{"formula": "orthorhombic Li2SrTaNbO7", "sg": "Cmmm, orthorhombic", "xc": "DFT-PBE", "hole mass (harmonic mean over directions) [m_e]": 1.631}
{"formula": "tetragonal TiWO5", "sg": "I4mm, tetragonal", "xc": "PW91", "remark": "doubtful: it includes the strain energy of another functional's geometry", "formation energy [eV/atom]": -2.45}
{"formula": "monoclinic SnSiO4", "sg": "P2, monoclinic", "xc": "DFT-PBEsol", "volume [Å³/atom]": 14.0}
{"formula": "hexagonal MgLaGa", "sg": "P-62m, hexagonal", "xc": "SevenNet-0 (machine-learned potential)", "volume [Å³/atom]": 25.6, "lab value": "volume = 25.56 Å³/atom (diffraction)"}
{"formula": "monoclinic Ga5As4Sb", "sg": "Cm, monoclinic", "xc": "MACE-MPA-0 (machine-learned potential)", "formation energy [eV/atom]": -0.30}
{"formula": "monoclinic Ga3B3N5As", "sg": "Cm, monoclinic", "case": "[100] axis strained uniaxially by +0.8%", "xc": "DFT-PBE", "volume [Å³/atom]": 11.7}
{"formula": "fcc niobium metal", "xc": "DFT-PBEsol", "density [g/cm³]": 8.521, "mean distance to the nearest neighbour [Å]": 2.947, "lattice constant a [Å]": 4.168, "mean distance from the Nb site to its 12 nearest neighbours [Å]": 2.947, "lab value": "Nb (Im-3m): density = 8.57 g/cm³ (at STP)"}
{"formula": "monoclinic CdMn5Se6", "sg": "C2/m, monoclinic", "xc": "MACE-MPA-0 (machine-learned potential)", "remark": "not the ground state", "volume [Å³/atom]": 21.0}
{"formula": "trigonal Zr2Mo3C3Sn2", "sg": "P3m1, trigonal", "xc": "PET-OMAD-S (machine-learned potential)", "volume [Å³/atom]": 17.7}
{"formula": "trigonal VTa2NbN4", "sg": "P3m1, trigonal", "xc": "rev-vdW-DF2", "remark": "doubtful: it includes the strain energy of another functional's geometry", "formation energy [eV/atom]": -0.93}
{"formula": "4H-SiC", "sg": "P63mc", "case": "-4.5% biaxial strain in the (0001) plane, other dimensions held", "xc": "DFT-PBEsol", "energy relative to the unstrained cell [meV/atom]": 88.53, "mean in-plane stress, positive in tension [GPa]": -33.40}
{"formula": "hexagonal Pb2Bi", "sg": "P6/mmm, hexagonal", "xc": "RPBE+SOC", "volume [Å³/atom]": 34.2}
{"formula": "rhombohedral zinc orthotellurate (Zn3TeO6)", "sg": "R3, rhombohedral", "case": "(0001) plane strained biaxially by -3.6%", "xc": "DFT-PBEsol", "calculated band gap [eV]": 1.25}
{"formula": "trigonal GeSi2", "sg": "P-3m1, trigonal", "case": "[1-100] axis strained uniaxially by -1.2%", "xc": "DFT-PBEsol", "lowest optical phonon at the zone centre (negative if imaginary) [cm⁻¹]": 71.88}
{"formula": "monoclinic Al2TaPO8", "sg": "P2, monoclinic", "xc": "r2SCAN+rVV10", "remark": "doubtful", "mean electron effective mass [m_e]": 2.14}
{"formula": "chalcopyrite copper indium diselenide", "xc": "SevenNet-l3i5 (machine-learned potential)", "volume [Å³/atom]": 25.4, "lab value": "volume = 24.29 Å³/atom (diffraction)"}
{"formula": "tetragonal CrTiHfN3", "sg": "I4mm, tetragonal", "xc": "DFT-PBEsol", "net magnetic moment [μB/atom]": 0.35}
{"formula": "hexagonal Ni2In", "xc": "DFT-PBEsol", "remark": "doubtful", "density of states within about 0.2 eV of the Fermi level [states/eV per atom]": 0.639}
{"formula": "orthorhombic SnPbO2", "sg": "Cmc21, orthorhombic", "case": "(001) plane strained biaxially by +4.5%", "xc": "rev-vdW-DF2", "energy relative to the unstrained cell [meV/atom]": 18.91, "mean in-plane stress, positive in tension [GPa]": 3.560}
{"formula": "tetragonal Li3CuO3", "sg": "P42/mnm, tetragonal", "case": "(001) plane strained biaxially by +3%", "xc": "DFT-PBE", "energy relative to the unstrained cell [meV/atom]": 6.820, "mean in-plane stress, positive in tension [GPa]": 3.999}
{"formula": "CsIn4Se3", "sg": "P4/mmm", "xc": "PET-OMAD-S (machine-learned potential)", "lowest optical phonon at the zone centre (negative if imaginary) [cm⁻¹]": -43.43}
{"formula": "orthorhombic GaInAsSb", "sg": "Pmm2, orthorhombic", "case": "uniaxial [010] strain of +2%, laterally clamped", "xc": "DFT-PBE", "energy relative to the unstrained cell [meV/atom]": 3.080, "uniaxial stress, positive in tension [GPa]": 1.682}
{"formula": "trigonal Ba2ZrVS6", "sg": "P-3m1, trigonal", "xc": "SevenNet-l3i5 (machine-learned potential)", "volume [Å³/atom]": 24.4}
{"formula": "MnFePt4Al2", "sg": "R-3m", "xc": "DFT-PBE", "net magnetic moment [μB/atom]": 0.92}
{"formula": "orthorhombic GeSc2Se2Te2", "sg": "Imm2, orthorhombic", "xc": "rev-vdW-DF2", "formation energy [eV/atom]": -1.02}
{"formula": "tetragonal manganese dioxide (MnO2)", "sg": "P42nm, tetragonal", "case": "(001) plane strained biaxially by -1.5%", "xc": "DFT-PBE", "volume [Å³/atom]": 9.2, "lab value": "unstrained MnO2 (P42/mnm): volume = 9.30 Å³/atom (diffraction)"}
{"formula": "tetragonal In2SbBi", "sg": "P4mm, tetragonal", "case": "[100] axis strained uniaxially by +0.75%", "xc": "PBE+D3(BJ)", "volume [Å³/atom]": 28.4}
{"formula": "Ti2SiGe", "sg": "Pmmm", "case": "+2% biaxial strain in the (001) plane", "xc": "PBE+SOC", "calculated band gap [eV]": 0.00}
{"formula": "tetragonal Sr2RuNbO6", "sg": "I4/m, tetragonal", "xc": "TPSS", "net magnetic moment [μB/atom]": 0.10}
{"formula": "hexagonal Li9Pb4", "sg": "P63/mmc, hexagonal", "xc": "MACE-MPA-0 (machine-learned potential)", "remark": "without LO-TO splitting", "highest zone-center phonon frequency [cm-1]": 335}
{"formula": "monoclinic Ag3Au3Sn2", "sg": "Pm, monoclinic", "xc": "DFT-PBEsol", "volume [Å³/atom]": 18.3}
{"formula": "tantalum diselenide (TaSe2)", "case": "2D sheet, uniaxially strained in-plane by -1%, normal to a shortest lattice vector", "xc": "PW91", "density of states within about 0.2 eV of the Fermi level [states/eV per atom]": 0.797}